First-principles data

With HSE06, we obtain for AgHgF5 (silver mercury fluoride) (space group No. 12) (at the lattice parameters of CuHgF5) a theoretical bandgap of 0.00 eV.
With HISS, we obtain for RhPdBi (space group P4/nmm) a theoretical bandgap of 0.00 eV.
Calculations on Na2YSbTe4 (space group No. 10) with r2SCAN yield a theoretical bandgap of 1.21 eV.
With HSE06, we obtain for GeSi5 (space group No. 13) (+3% (001) biaxial strain) a theoretical bandgap of 0.60 eV.
With HSE06, we obtain for Zr3Pt2NiGe3 (zirconium platinum nickel germanide) (space group No. 156) (+1% (11-20) biaxial strain) a theoretical bandgap of 1.05 eV.
With r2SCAN, we obtain for Ba2Au3Ge (barium gold germanide) (space group No. 44) a theoretical bandgap of 0.00 eV.
With PBE0, we obtain for Cs2KRbSe6 (cesium potassium rubidium selenide) (space group No. 8) a theoretical bandgap of 2.41 eV.
With HSE06, we obtain for MnGe4Te5 (space group No. 79) (remark: not the ground state) a theoretical bandgap of 0.27 eV.
Calculations on Zr2N2O (space group No. 36) (at the lattice parameters of Ti2N2O) with evGW@r2SCAN yield a theoretical bandgap of 1.82 eV.
Calculations on Cs4AsI (space group No. 74) with HSE06 yield a theoretical bandgap of 0.26 eV.
With r2SCAN, we obtain for Hf2Sc4CuAu intermetallic (space group No. 47) (strained +3% in shear between [010] and [001]) a theoretical bandgap of 0.00 eV.
Calculations on Nb7Ni intermetallic (space group No. 166) (+1% strain applied along the [11-20] axis) with r2SCAN yield a theoretical bandgap of 0.00 eV.
Calculations on ZrTe5 (space group Cmcm) (-3% biaxial strain in the (001) plane, other dimensions held) with rev-vdW-DF2 yield a theoretical bandgap of 0.00 eV. Experimentally, ZrTe5 (Cmcm) has an optical gap of 0.03 eV (single crystal, 3e+16 carriers per cm³, low-carrier sample A, absorption onset well above the 6 meV band gap, optical conductivity).
With HSE06+D3, we obtain for HfS3 (hafnium sulfide) (space group No. 63) (+1% (010) biaxial strain) a theoretical bandgap of 1.85 eV. As measured, unstrained HfS3 (monoclinic P2_1/m, P21/m) has a band gap of 2.45 eV (single crystal, UV-VIS absorption).
Calculations on Se (space group No. 20) (+0.5% strain applied along the [100] axis) with GW (G₀W₀@PBE) yield a theoretical bandgap of 1.48 eV. Measurements on unstrained Se (hexagonal tellurium structure) find a band gap of 1.8 eV (298 K).
With r2SCAN, we obtain for CoPtAl6 (space group R3m) a theoretical bandgap of 0.00 eV.